NbB (niobium monoboride) (Pnma) / DFT (PBE) / volume 11.5 Å³/atom; vs expt.: NbB (Cmcm): volume = 11.39 Å³/atom (diffraction)
sodium copper oxide (NaCu6O8) (Fm-3m) / DFT (r2SCAN) / density 4.81 g/cm³ / cohesive energy 3.90 eV/atom / states at Fermi level 0.213 per eV per atom
iron platinum nitride (Fe7PtN) (I-4m2) / DFT (r2SCAN) / volume 11.9 Å³/atom
F4KO2Re (P-42_1m) / DD-r2SCANH with spin-orbit coupling / excess of the least direct gap over the band gap by DD-r2SCANH 0.00 eV
CuBe3 intermetallic (P3m1) / DFT (PBE) / volume 8.8 Å³/atom
FeLi3O5Si (P1) / r2SCAN+U / energy of formation -2.36 eV/atom
SC16 copper monochloride / hybrid DFT (HSE06) / computed band gap 2.18 eV; vs expt.: CuCl (F-43m): band gap = 3.3 eV (approximate)
SrGeV2O8 (C2/m) / DFT (r2SCAN) / density 3.93 g/cm³ / energy above competing phases 5 meV/atom / cohesive energy 5.72 eV/atom
Cs3LiPb5 intermetallic (I4mm) / r2SCAN with spin-orbit coupling / valley splitting of the valence edge in r2SCAN 0.000 meV
Cl4CrF2W (P4/m) / r2SCAN+U / largest atomic moment 2.59 μB / magnetisation 0.00 T / lead of parallel spins over the best other order -35 meV per magnetic atom
HfAuTl (F-43m) / DFT (r2SCAN) / net moment 0.00 μB/atom
potassium thallium lanthanum selenide (K2TlLa3Se6) (C2/m) / DFT (r2SCAN) / electronic permittivity by r2SCAN 5.61
chalcopyrite BeGeP2 / r2SCAN+rVV10 / density 3.44 g/cm³ / energy above competing phases -41 meV/atom / cohesive energy 4.10 eV/atom
FeO5PRu (C2/c) / r2SCAN+U / largest atomic moment 3.54 μB / magnetisation 0.00 T / lead of parallel spins over the best other order -42 meV per magnetic atom
Br2Cl2CoLi2 (Cmmm) / hybrid DFT (HSE06) / net moment 0.00 μB/atom
zinc iron tin oxide (ZnFeSn6O8) (F-43m) / r2SCAN+rVV10 / computed band gap 2.08 eV
cubic double perovskite cesium sodium lanthanum bromide / DFT (r2SCAN) / volume 39.0 Å³/atom
copper tungsten oxide (Cu2WO4) (Fmm2) / DFT (r2SCAN) / electronic permittivity by r2SCAN 6.96
rubidium titanium selenide (RbTiSe2) (C2/c) / DFT (r2SCAN) / volume 33.0 Å³/atom
perovskite caesium calcium hydride (Pm-3m) / r2SCANh / volume 19.5 Å³/atom
VCl3 (vanadium trichloride) (Fddd) / r2SCAN+U+rVV10 / volume 23.1 Å³/atom; vs expt.: VCl3 (R-3): volume = 22.62 Å³/atom (diffraction)
scandium thorium sulfide (Sc2ThS4) (P2/m) / DFT (r2SCAN) / volume 22.4 Å³/atom
Cs2LiAuS2 (Cccm) / r2SCAN, on the structure from r2SCAN+rVV10 / electronic permittivity in r2SCAN 4.07
europium osmium silicide (EuOs2Si2) (I4/mmm) / DFT (r2SCAN) / volume 17.4 Å³/atom
magnesium vanadium rhenium oxide (MgVReO7) (R3) / DFT (r2SCAN) / computed band gap 2.94 eV
ScIrTe (F-43m) / r2SCAN+rVV10 / density 9.78 g/cm³ / energy above competing phases 78 meV/atom / cohesive energy 5.78 eV/atom
Rb2TlIn2 intermetallic (I4/mmm) / r2SCAN+rVV10 / density 5.44 g/cm³ / cohesive energy 2.11 eV/atom
lithium platinum antimonide (LiPtSb) (F-43m) / DFT (r2SCAN) / net moment 0.00 μB/atom
barium zirconium selenide (Ba3ZrSe5) (P6_3/mcm) / hybrid DFT (HSE06) / computed band gap 0.00 eV
RaMgAcTaO6 (P42/mmc) / DFT (r2SCAN) / volume 13.6 Å³/atom
Os2MnAl intermetallic (Fm-3m) / DFT (r2SCAN) / density 14.48 g/cm³ / cohesive energy 6.09 eV/atom / states at Fermi level 0.361 per eV per atom
At4InK (Pnna) / DFT (r2SCAN) / net moment 0.00 μB/atom